Simulation summary

1. hexagonal MnAu5 (space group P-62m): DFT-PBEsol formation energy per atom 0.0 eV atom⁻¹
2. BaCrF6 (space group R-3m), -1% biaxial strain in the (0001) plane: r²SCAN+rVV10 atomic volume 13 A^3/atom; vs measured: unstrained BaCrF6 (R-3m): volume 13.83 Å³/atom (diffraction)